First-principles data

HSE06 predicts that Al1 Mo1 Nb2 (Fm-3m) (remark: doubtful: it includes the strain energy of another functional's geometry) has a structural energy difference relative to the Immm form of 35.54 meV per atom.

PBEsol gives Rb2PbSb2 (Ibam) (remark: doubtful: the gap is so narrow that the bands may be inverted) a directional harmonic mean hole mass ⟨1/mh*⟩⁻¹ of 0.783 m0.

BLYP gives Nb2 Se6 Sr1 (P-31m) (remark: doubtful) a conduction-band effective mass of 1.15 m0.

PBEsol predicts that CaCoNiSn2 (I-4m2) (remark: without LO-TO splitting) has a highest-frequency Γ mode without LO–TO splitting of 244 1/cm.

LDA gives V2WNb2 (R-3m) (on the lattice of V2WMn2) a computed band gap of 0.00 eV.

PBEsol predicts that Bi1 La4 Mg4 O2 P3 (Amm2) has an average DOS within approximately ±0.4 eV of the Fermi level of 0.468 states/eV per atom, a Hill shear modulus of 51.83 GPa, a polycrystalline Young's modulus (Hill) of 128.7 GPa, a polycrystalline Poisson's ratio ν (Hill average) of 0.241, a longitudinal sound speed in the polycrystalline material of 5.117 km s⁻¹ and a transverse elastic wave velocity in the polycrystal of 2.989 km s⁻¹.

HSE06 gives 2H-cuprous aluminate (P63/mmc) (+0.5% biaxial strain in the (10-10) plane) a cell parameter along the c axis of 11.36 Å, a density of 5.056 g cm⁻³, an average nearest-neighbor distance ⟨dNN⟩ of 1.883 Å, a shortest Al–X distance (X in the first shell) of 1.907 Å, a maximum distance from Al to its first-shell neighbors of 1.915 Å and a perpendicular strain ε⊥ along the (10-10) normal of -0.239 %. Measurements on unstrained CuAlO2 (P63/mmc) find a = 2.863, c = 11.314 Å. Measurements on unstrained CuAlO2 (rhombohedral, R-3m) find a density of 5.104 g/cm³ (X-ray).

revM06 gives Cd3 Se1 Te4 Zn2 (Cm) a computed band gap of 2.88 eV.